Simulation summary

PBEsol gives Sr<sub>2</sub>Ra<sub>4</sub>Se<sub>3</sub>S<sub>3</sub> [C2] a volume of 33.8 Å³ per atom.

optB88-vdW predicts that HfRu4Zn2Ge [P4/mmm] has a volume of 14.7 Å³ per atom.

LDA predicts that Al<sub>5</sub>RhTi [P4/mmm] has a volume of 15.5 Å³ per atom.

WC gives B2 RuV a volume of 13.2 Å³ per atom. Experimentally, RuV (Pm-3m) has a volume of 13.50 Å³/atom (diffraction).

r2SCAN predicts that ZnS [P63mc] (at 5 GPa) has a volume of 18.5 Å³ per atom. In the lab, ZnS (16-layer polytype, P63mc) at ambient pressure shows a volume of 19.78 Å³/atom (diffraction).

PBEsol gives MgTi<sub>3</sub>N<sub>2</sub> [P6<sub>3</sub>/mmc] a volume of 12.7 Å³ per atom.

r2SCAN gives Cd<sub>5</sub>OSe<sub>4</sub> [I-4m2] a volume of 25.6 Å³ per atom.

r2SCAN predicts that PbHg2Zn2Se5 [I-4m2] has a volume of 28.3 Å³ per atom.